First-principles data

strontium tin telluride SrSn<sub>5</sub>Te<sub>6</sub> in C2/m / PBEsol / volume 32 Å³/atom
vacancy-ordered double perovskite Rb2PtCl6 in Fm-3m / PET-MAD-S 1.6 (machine-learned potential) / volume 28 Å³/atom; vs experiment: volume = 26.82 Å³/atom (diffraction)
L12 trititanium aluminide / r2SCAN / bulk modulus K 118 GPa; vs experiment: Ti3Al (P63/mmc): bulk modulus = 113 GPa
rhombohedral Ag6 Au2 Se1 Te3 in R3 / r2SCAN / volume 25 Å³/atom
Ir<sub>3</sub>Si<sub>2</sub>Al in P4/mmm / PBEsol / bulk modulus K 258 GPa
Mg-Ag-Zn-Hg compound Mg<sub>2</sub>AgZn<sub>2</sub>Hg in C2/m, biaxially strained by +0.75% in the (001) plane / HSE06 / average DOS within approximately ±0.2 eV of the Fermi level 0.233 states/eV per atom / average in-plane stress (σ<sub>xx</sub> + σ<sub>yy</sub>)/2 (tensile > 0) 1.072 GPa
Ca2OBrI in C2/m / HSE06 / computed minimum direct band gap 5.074 eV
gold gallium telluride AuGaTe<sub>2</sub> in I-42d / MS1 / volume 30 Å³/atom